Q: What does r2SCAN give for calcium silver gold fluoride (Ca7Ag24AuF48) [No. 35]?
A: The computed band gap is 0.0 eV.

Q: What does r2SCAN+U give for sodium nickel tin oxide (Na2NiSnO4) [No. 13]?
A: The computed band gap is 2.8 eV.

Task: estimate the r2SCAN result for tetragonal V5Si3.
Answer: computed band gap 0.0 eV
Experiment gives it a band gap of 0 eV (metallic, no gap).

Q: What does r2SCAN give for Zr6SiSb2 [No. 71]?
A: The computed band gap is 0.0 eV.

Task: estimate the HSE06 result for copper hafnium nitride (CuHf2N3) [No. 166].
Answer: computed band gap 2.4 eV

Task: estimate the HSEsol result for magnesium beryllium zinc hydride (Mg4Be3ZnH16) [No. 6].
Answer: computed band gap 4.7 eV

Q: What does HSE06 give for lithium yttrium hydride (LiYH4) [No. 13]?
A: The computed band gap is 2.5 eV.

Task: estimate the HSE06 result for hafnium titanium oxide (HfTiO4) [No. 14].
Answer: computed band gap 4.6 eV
Measurements on HfTiO4 (orthorhombic, Pbcn) find an optical gap of 3.42 eV (nanostructure, nanocrystalline sputtered film, allowed indirect transition, optical transmission).

Task: estimate the HSE06 result for Al3AsS3 [No. 31].
Answer: computed band gap 2.4 eV

Task: estimate the PBEsol result for Cs2PtCd [P-3m1].
Answer: computed band gap 0.0 eV

Task: estimate the HSE06 result for iron zirconium ruthenium telluride (FeZr3Ru2Te3) [No. 44].
Answer: computed band gap 1.9 eV

Task: estimate the r2SCAN+U+rVV10 result for V2Si2O8(OH)2·H2O [No. 2].
Answer: computed band gap 2.9 eV

Task: estimate the HSE06 result for Li3B13N14 [No. 6].
Answer: computed band gap 1.3 eV

Task: estimate the HSE06 result for Al5CuTeS7 [No. 164].
Answer: computed band gap 2.4 eV

Q: What does r2SCAN give for ZrIrAs [P63mc]?
A: The computed band gap is 0.1 eV.

Q: What does HSE06 give for indium aluminum arsenide (In7AlAs8) [No. 18]?
A: The computed band gap is 0.7 eV.

Q: What does r2SCAN give for Ti3Ba6Te2O18 [No. 71]?
A: The computed band gap is 2.1 eV.

Q: What does r2SCAN give for ScNi3 [P-4m2]?
A: The computed band gap is 0.0 eV.

Q: What does HSE06 give for tin sulfide (SnS2) [No. 165]?
A: The computed band gap is 2.4 eV.
In experiments on SnS2 (P-3m1), the band gap is 2.28 eV (single crystal, XPS and inverse photoemission).

Task: estimate the HSEsol result for In23AgSb8S48 [No. 6].
Answer: computed band gap 1.9 eV

Task: estimate the HSE06 result for Mg5O4(OH)F [P-3m1].
Answer: computed band gap 2.9 eV

Task: estimate the r2SCANh result for bismuth indium rhodium oxide (Bi12In19RhO48) [No. 148].
Answer: computed band gap 3.0 eV

Task: estimate the HSE06 result for Al3CsSi2F18 [No. 156].
Answer: computed band gap 8.7 eV

Q: What does HSE06 give for La3InO6 [Cmc21]?
A: The computed band gap is 4.3 eV.